{"formula": "Sr2ZrSnO6", "sg": "P4/m", "case": "+2% biaxial strain in the (001) plane, other dimensions held", "xc": "AM05", "calculated smallest direct gap [eV]": 3.568}
{"formula": "Sr3HfZr2O9", "sg": "Cmmm", "xc": "HSE06@PBE", "calculated smallest direct gap [eV]": 5.668}
{"formula": "Ti3GeO8", "sg": "P3m1", "case": "+2% biaxial strain in the (11-20) plane, other dimensions held", "xc": "optB88-vdW", "calculated smallest direct gap [eV]": 3.235}
{"formula": "ScSbTe3", "case": "two-dimensional crystal", "xc": "PBEsol", "remark": "doubtful", "calculated smallest direct gap [eV]": 0.819}
{"formula": "erniggliite (Tl2As2SnS6)", "xc": "PBE", "calculated smallest direct gap [eV]": 1.139, "observed": "band gap = 1.68 eV (powder, diffuse reflectance)"}
{"formula": "RbAgBr2", "sg": "P-3m1", "xc": "HSE06+D3(BJ)", "calculated smallest direct gap [eV]": 3.680}
{"formula": "ScInZn2Al2O8", "sg": "Pm", "case": "at 3 GPa", "xc": "r²SCAN", "calculated smallest direct gap [eV]": 2.947}
{"formula": "ordered In0.2Ga0.4Al0.4P", "sg": "Cm", "xc": "LDA", "calculated smallest direct gap [eV]": 1.738}
{"formula": "ordered SrZr0.5Ti0.5O3", "sg": "Fm-3m", "case": "on the lattice of Ba2ZrTiO6", "xc": "LDA", "calculated smallest direct gap [eV]": 2.223}
{"formula": "CuInBr4", "sg": "C2/m", "xc": "GLLB-SC", "calculated smallest direct gap [eV]": 2.119}
{"formula": "rock-salt InN", "sg": "Fm-3m", "case": "on the lattice of ScN", "xc": "PBE", "calculated smallest direct gap [eV]": 1.780, "observed": "unstrained InN (P63mc): band gap = 0.7 eV (approximate)"}
{"formula": "ordered ZrBr1.5Cl2.5", "sg": "P1", "case": "-2% biaxial strain in the (001) plane", "xc": "r²SCAN", "calculated smallest direct gap [eV]": 3.470}
{"formula": "ordered Ga0.5Al0.5N", "sg": "P3m1", "xc": "HSE06", "remark": "doubtful: the result may owe much to the strain of another method's geometry", "calculated smallest direct gap [eV]": 4.467}
{"formula": "HfSnO4", "sg": "Cmmm", "case": "+1.2% uniaxial strain along [001]", "xc": "optB88-vdW", "calculated smallest direct gap [eV]": 2.421}
{"formula": "cubic SrHfO3", "sg": "Pm-3m", "xc": "HSE06@PBE", "calculated smallest direct gap [eV]": 5.865, "observed": "SrHfO3 (Pnma): band gap = 6.1 eV (film, spectroscopic ellipsometry)"}
{"formula": "AlB5N6", "sg": "Cm", "case": "+2.4% biaxial strain in the (001) plane, other dimensions held", "xc": "LDA", "calculated smallest direct gap [eV]": 5.477}